Simulation summary

MEAM (force field) run on 3C-silicon carbide, at 6 GPa finished: volume per atom = 10 Å3/atom; vs experiment: SiC (F-43m) at ambient pressure: volume 10.35 Å³/atom (diffraction)
CHGNet 0.3.0 (machine-learned potential) run on vanadium disulfide (Pa-3) finished: volume per atom = 16 Å3/atom
PET-OMat-S (machine-learned potential) run on Al3Ru (P-6m2) finished: volume per atom = 15 Å3/atom
SevenNet-0 (machine-learned potential) run on Bi2VCr (P-3m1), +0.8% biaxial strain parallel to (0001) (remark: doubtful: it relaxed to a cell whose proportions differ from the given one's by over 8%) finished: volume per atom = 23 Å3/atom
GGA-PBE run on TlAlO2 (Fd-3m) finished: volume per atom = 17 Å3/atom; vs experiment: TlAlO2 (R-3m): volume 14.90 Å³/atom (diffraction)
GGA-PBEsol run on CuAl (Pm-3m) finished: volume per atom = 13 Å3/atom; vs experiment: CuAl (C2/m): volume 14.03 Å³/atom (diffraction)
LDA run on AlGaNAs (P3m1) finished: volume per atom = 16 Å3/atom
CHGNet 0.3.0 (machine-learned potential) run on spinel CdCr2Se4 (Fd-3m), -1% uniaxial strain along [111] finished: volume per atom = 23 Å3/atom; vs experiment: unstrained CdCr2Se4 (Fd-3m): volume 22.07 Å³/atom (diffraction)
MACE-MPA-0 (machine-learned potential) run on SiO2 (C2/m) finished: volume per atom = 9 Å3/atom; vs experiment: SiO2 (P3221): volume 12.58 Å³/atom (298 K, diffraction)
SevenNet-0 (machine-learned potential) run on Pb3HfTi2O9 (Cmm2) finished: volume per atom = 14 Å3/atom
GGA-PBEsol run on In2AuCu2 (P3m1), -2% biaxial strain parallel to (10-10) finished: volume per atom = 17 Å3/atom
PET-MAD-S 1.6 (machine-learned potential) run on W2Ta (I4/mmm) finished: volume per atom = 17 Å3/atom